{"formula": "Zn2Ge2AsP3", "sg": "C2, No. 5", "xc": "AMSET without the carriers' screening of phonons (r²SCAN's bands fitted to HSE06's, with spin-orbit coupling)", "S (AMSET, p = 10¹⁹ cm⁻³, T = 900 K) [μV/K]": 462, "hole POP scattering rate at 900 K (undoped crystal) [per ps]": 40.6, "POP share of the total hole scattering rate at 900 K (pure crystal) [%]": 84, "σ (p = 10¹⁹ cm⁻³, 900 K, AMSET) [S/cm]": 85}
{"formula": "orthorhombic ZnGeN2", "xc": "r²SCAN with independent particles and HSE06's gap", "reciprocal dispersive power": 23.8, "polarization anisotropy of the absorption onset [eV]": 0.07, "independent-particle electronic dielectric constant": 4.99, "theoretical maximum solar cell efficiency for a film 500 nm thick [%]": 2.1, "abs. coeff. (589 nm) [per μm]": 0.00}
{"formula": "ThWSi2", "sg": "Pnma", "xc": "r²SCAN", "formation energy from the elements [eV per atom]": -0.49}
{"formula": "MnCo4S8", "sg": "F-43m, No. 216", "case": "temperature: 300, mass of: Mn, mass: 300.0", "xc": "Boltzmann equation in r²SCAN, with Mn's mass set to 300", "average phonon linewidth-to-frequency ratio at 300 K from the r2SCAN Boltzmann transport equation with the mass of one element modified [%]": 0.63, "coherence fraction κ_C/(κ_P + κ_C) at 300 K from r2SCAN BTE calculations with one element's mass modified [%]": 1.23, "relative weight of four-phonon processes in the scattering of heat-conducting phonons at 300 K after changing the mass of one atomic species (r2SCAN Boltzmann transport) [%]": 3.8, "mean free path Λ_50 at which the normalized cumulative κ_lat reaches 0.5 (r²SCAN BTE, one element's mass modified, T = 300 K) [nm]": 116.0}
{"formula": "ordered CdTe0.25Se0.75", "sg": "R3m, No. 160", "xc": "r²SCAN+rVV10", "aa component of the lattice thermal conductivity tensor at 300 K (BTE with r2SCAN force constants) [W m-1 K-1]": 3.57, "component of the lattice thermal conductivity tensor along b at 300 K (DFT-r2SCAN, BTE) [W m-1 K-1]": 3.57, "lattice thermal conductivity κ_L in the c direction at 300 K from the phonon BTE with the r2SCAN functional [W m-1 K-1]": 3.26, "thermal-conductivity-weighted median phonon mean free path at 300 K from r2SCAN BTE calculations [nm]": 78.6, "isotropic average of the lattice thermal conductivity tensor at 300 K without isotopic disorder (phonon Boltzmann equation, r2SCAN meta-GGA) [W m-1 K-1]": 3.52, "Γ_4ph/Γ_total of heat-carrying phonons at 300 K (r2SCAN, BTE) [%]": 33.0}
{"formula": "GaSbS3", "sg": "Cmc21, No. 36", "case": "(150) facet", "xc": "r²SCAN+rVV10", "remark": "perhaps lowered by a distortion", "specific surface energy [J/m²]": 0.28}
{"formula": "trigonal Bi2Mg3", "case": "(01-11) facet", "xc": "r²SCAN+rVV10", "specific surface energy [J/m²]": 0.48}
{"formula": "Pt2BaSb2", "sg": "C2/m, No. 12", "xc": "r²SCAN+rVV10, for the best-conducting or the mean polarisation", "remark": "above a zero of ε1 at 2.07 eV that is too damped to count", "lowest plasmon energy for the most conductive or the average polarisation [eV]": 12.34}
{"formula": "Nb4MoMn", "sg": "P4/mmm", "case": "(112) surface, no spin", "xc": "r²SCAN", "E_vac − E_F [eV]": 3.68}
{"formula": "RbVO3", "sg": "Pbcm", "xc": "Boltzmann equation in r²SCAN+rVV10", "proportion of κ_L due to wave-like phonon tunnelling at 300 K (Boltzmann equation, r2SCAN) [%]": 19.97, "κ_ph anisotropy ratio (max/min, 300 K, r2SCAN-BTE)": 2.65, "lattice thermal conductivity along the least conductive direction at 300 K (BTE, r2SCAN) [W m-1 K-1]": 0.77, "average frequency-normalised phonon linewidth at 300 K (Boltzmann transport, r2SCAN) [%]": 5.39, "average lattice thermal conductivity at 300 K (r2SCAN+rVV10) [W m-1 K-1]": 1.35}
{"formula": "Ag2BaGeS4", "sg": "I222, No. 23", "xc": "Boltzmann equation in r²SCAN+rVV10", "r2SCAN+vdW average phonon linewidth-to-frequency ratio at 300 K [%]": 10.7}
{"formula": "KSbO3", "sg": "R-3, No. 148", "xc": "r²SCANh, of the electrons alone, at long wavelengths", "double refraction": 0.150, "index of refraction (n)": 1.709}
{"formula": "Pt8Ti", "sg": "I4/mmm, No. 139", "xc": "r²SCAN", "volume per atom [Å³ per atom]": 15.2, "observed": "volume 14.96 Å³/atom (diffraction)"}
{"formula": "AlTi2V2N3", "sg": "P63/mmc", "xc": "r²SCAN", "D_calc [g/cm³]": 5.14, "E_hull (compound itself excluded from the hull) [meV per atom]": 11, "cohesive energy [eV per atom]": 6.01, "DOS at the Fermi level [per eV per atom]": 0.25}
{"formula": "YHf2N3", "sg": "P-3m1", "xc": "r²SCAN", "reflectance difference between polarizations at 633 nm [points]": 2, "average interband ε_2 from 800 to 2500 nm": 10.5, "volume-normalized absorption cross-section of a small spherical particle in water, averaged over λ = 700–1350 nm [μm² per μm³]": 1.3, "volume-normalized absorption cross-section of a small spherical particle in water, averaged over λ = 400–700 nm [μm² per μm³]": 59.1}
{"formula": "YCu3O8Se2Cl", "sg": "Pmmn, No. 59", "xc": "r²SCAN+U", "remark": "the magnetic order is undecided", "largest local moment [μB]": 0.70, "magnetisation μ_0M [T]": 0.17, "FM stabilisation energy against the most favourable competing order [meV per magnetic atom]": 0.0}
{"formula": "Zn9Ni2Sc3", "sg": "Immm, No. 71", "xc": "r²SCAN", "magnetic moment per atom [μ_B/atom]": 0.00}
{"formula": "SnTi2O6", "sg": "P-31m, No. 162", "xc": "r²SCAN", "aa component of the lattice thermal conductivity tensor at 300 K (BTE with r2SCAN force constants) [W m-1 K-1]": 8.29, "component of the lattice thermal conductivity tensor along b at 300 K (DFT-r2SCAN, BTE) [W m-1 K-1]": 8.29, "lattice thermal conductivity κ_L in the c direction at 300 K from the phonon BTE with the r2SCAN functional [W m-1 K-1]": 7.93, "thermal-conductivity-weighted median phonon mean free path at 300 K from r2SCAN BTE calculations [nm]": 74.2, "isotropic average of the lattice thermal conductivity tensor at 300 K without isotopic disorder (phonon Boltzmann equation, r2SCAN meta-GGA) [W m-1 K-1]": 8.23, "Γ_4ph/Γ_total of heat-carrying phonons at 300 K (r2SCAN, BTE) [%]": 12.0}
{"formula": "Cr2Dy2C3", "sg": "C2/m, No. 12", "xc": "r²SCAN, for the best-conducting or the mean polarisation", "remark": "above a zero of ε1 at 0.83 eV that is too damped to count", "lowest plasmon energy for the most conductive or the average polarisation [eV]": 16.35}
{"formula": "Au3Mg", "sg": "P63/mmc, No. 194", "xc": "r²SCAN", "formation energy from the elements [eV per atom]": -0.40}
{"formula": "delta-AlK3F6", "xc": "HSE06", "computed energy band gap [eV]": 8.84}
{"formula": "V4CaO10", "sg": "Pmm2, No. 25", "xc": "Boltzmann equation in the hybrid HSE06", "relative coherence contribution to the lattice thermal conductivity at 300 K (BTE, HSE06) [%]": 9.70, "mean fractional phonon linewidth ⟨Γ/ω⟩ at T = 300 K from HSE06 [%]": 2.5}
{"formula": "MnCaO2", "sg": "R-3m, No. 166", "xc": "r²SCAN", "volume per atom [Å³ per atom]": 12.2}
{"formula": "Co2Fe8Si", "sg": "C2/m, No. 12", "case": "(401) facet", "xc": "r²SCAN", "specific surface energy [J/m²]": 2.43}
{"formula": "Na6Ge2S7", "sg": "C2/c, No. 15", "xc": "r²SCAN", "B_0 [GPa]": 26}
{"formula": "IrMg4Ca", "sg": "Pmma, No. 51", "xc": "r²SCAN", "median-to-maximum ratio of the plasma frequencies along the three principal axes": 0.96, "solar absorptance α_s (flat surface) [%]": 32, "daylight transmittance at a film thickness of 10 nm [%]": 39, "−ε′/ε″ (633 nm)": 0.85, "reflectivity R(λ = 633 nm) [%]": 66, "reflectance difference between polarizations at 633 nm [points]": 1}
{"formula": "Al2InPd5", "sg": "I4/mmm, No. 139", "xc": "r²SCAN", "G [GPa]": 50, "elastic modulus [GPa]": 135}
{"formula": "CdAg2SiSe3S", "sg": "Cm, No. 8", "xc": "r²SCAN+rVV10", "G [GPa]": 14, "elastic modulus [GPa]": 38}
{"formula": "AlB2-type MnB2", "xc": "r²SCAN", "B_0 [GPa]": 196, "observed": "bulk modulus 169.9 GPa (powder, X-ray diffraction in a diamond anvil cell)"}
{"formula": "ordered Sn0.25Ge0.5Si0.25", "sg": "I-42d, No. 122", "xc": "HSE06", "computed smallest direct gap [eV]": 1.05, "D_calc [g/cm³]": 4.92, "E_hull (compound itself excluded from the hull) [meV per atom]": 43}
{"formula": "InTh3", "sg": "Pm-3m, No. 221", "xc": "r²SCAN", "volume per atom [Å³ per atom]": 30.4}
{"formula": "rock-salt ThN", "sg": "Fm-3m", "xc": "r²SCAN", "volume per atom [Å³ per atom]": 17.3, "observed": "volume 17.01 Å³/atom (diffraction)"}